Computed values

| Crystal | Space group | System | Method | Result | experiment |
|---|---|---|---|---|---|
| Zn4CuLa | #187 | - | r²SCAN | ρel-ph (T = 300 K, lowest-resistivity direction) 18.43 μΩ cm; ratio of the resistivity along the least conductive direction to that along the most conductive 1.45; Ziman resistivity ρe-ph at T = 77 K (r²SCAN) 4.35 μΩ cm; temperature coefficient of the phonon-limited resistivity at 300 K in r2SCAN 0.35 % per K; Drude relaxation time at 300 K (r2SCAN) 9.3 fs; intraband plasma energy at the r2SCAN level 4.75 eV | - |
| Cu3CsS2 | #164 | - | HSE | theoretical minimum direct band gap 2.88 eV | - |
| ZrCu2Cl6 | #5 | - | r2SCAN+rVV10 | magnetic moment 0.00 μB/atom | - |
| ZnCu2SiTe4 | #31 | - | HSE06 with spin-orbit coupling | theoretical band gap Eg 0.99 eV | ZnCu2SiTe4 (stannite, I-42m): band gap 1.47 eV (300 K, direct) |
| ZrN | #221 | - | r²SCAN | volume 11.3 Å^3/atom | ZrN (Fm-3m): volume 11.99 Å³/atom (diffraction) |
| Pd3K2Te4 | #70 | - | r²SCAN | density ρ 5.51 g/cm3; E_compound − E_competing phases -8 meV per atom; cohesive energy Ec 3.27 eV atom⁻¹ | - |
| TiNaCsO3 | #63 | - | GW (G0W0@r2SCAN) | theoretical band gap Eg 5.99 eV | - |
| TeO2 | #14 | - | r2SCAN, averaged at 300 K | direction-averaged hole mass 1.25 mₑ | - |
| Rh2PrSi2 | #139 | (105) facet | r²SCAN | work function 3.70 eV | - |
| OsS2 | Pnnm | - | HSE | theoretical band gap Eg 0.84 eV | OsS2 (Pa-3): optical gap 2.0 eV (298 K) |
| Al2UO6 | P42/mnm | - | r²SCAN | optical dielectric constant calculated with r2SCAN 4.58 | - |
| CdIr4Y | #216 | - | GGA-PBE | volume 17.7 Å^3/atom | - |